Computed values

## orthorhombic ordered InBr₀.₅Cl₀.₅ (#38)
r2SCAN results
r2SCAN gap without the coupling: 1.08 eV

## rhombohedral ZnIn₂S₄ (#160)
r2SCAN results
r2SCAN gap without the coupling: 0.58 eV
measured: optical gap 2.99 eV (from a fit that assumes a direct allowed transition, at 91 K, by optical absorption, on a single crystal)

## tetragonal Tl₂CdGeSe₄ (#121)
r2SCAN results
r2SCAN gap without the coupling: 0.95 eV
measured: band gap 1.71 eV (tetragonal)

## MgZnSi₂O₆ orthopyroxene
r2SCAN results
r2SCAN gap without the coupling: 4.67 eV

## orthorhombic BaCaTi₂O₆ (#38)
r2SCAN results
r2SCAN gap without the coupling: 2.51 eV

## tetragonal Mg₂RhH₅ (#129)
r2SCAN results
r2SCAN gap without the coupling: 0.73 eV

## orthorhombic Th₂H₂Se₃ (#71)
r2SCAN results
r2SCAN gap without the coupling: 1.09 eV

## rhombohedral Ca₂AuN (#160)
r2SCAN results
r2SCAN gap without the coupling: 0.91 eV

## orthorhombic YMgScS₄ (#74)
r2SCAN results
r2SCAN gap without the coupling: 2.08 eV

## monoclinic Tl₂PbHgCl₄ (#12)
r2SCAN results
r2SCAN gap without the coupling: 2.06 eV

## RbBrCl3 (P1)
r2SCAN results
r2SCAN gap without the coupling: 2.57 eV

## monoclinic K₂Cu₂ThSe₄ (#12)
r2SCAN results
r2SCAN gap without the coupling: 1.03 eV

## cubic double perovskite Sr₂GaSbO₆
r2SCAN results
r2SCAN gap without the coupling: 1.94 eV
measured: Sr2GaSbO6 (B-site ordered tetragonal double perovskite, I4/m): band gap 3.83 eV (powder, 300 K, diffuse reflectance)

## triclinic C₁₀H₉NO₄ (#2)
r2SCAN results
r2SCAN gap without the coupling: 2.41 eV

## monoclinic BaSnSiSe₄ (#11)
r2SCAN results
r2SCAN gap without the coupling: 2.15 eV

## β-K₃AlF₆
r2SCAN results
r2SCAN gap without the coupling: 7.60 eV